With DFT-PBE, we obtain for Be₅Pd (F4̄3m, no. 216) (-1% (110) biaxial strain) a V/N of 8.8 Å³ per atom.
Calculations on Cs2Pb2Br3Cl3 (R-3m) with PBEsol+D3(BJ) yield a V/N of 36.4 Å³ per atom.
Calculations on ilmenite-type MgSnO3 (R-3) (-0.75% uniaxial strain along [0001]) with DFT-PBEsol yield a V/N of 11.3 Å³ per atom.
When unstrained CsI (Pm-3m) is measured, the volume is 47.62 Å³/atom (diffraction). Calculations on B1 CsI (+3% (001) biaxial strain) with LAK yield a V/N of 61.6 Å³ per atom.
Calculations on ZrHfSi₂ (Pmc2₁, no. 26) with DFT-PBE yield a V/N of 17.4 Å³ per atom.
Experiment gives SnS (Fm-3m) a volume of 24.39 Å³/atom (diffraction). Calculations on rock-salt SnS (Fm-3m) with CHGNet 0.3.0 (machine-learned potential) yield a V/N of 25.1 Å³ per atom.
Calculations on YNiPb₃ (Cmmm, no. 65) with LAK yield a V/N of 27.9 Å³ per atom.
With DFT-PBE, we obtain for FeCoZnSi (F4̄3m, no. 216) (P = 3 GPa) a V/N of 11.9 Å³ per atom.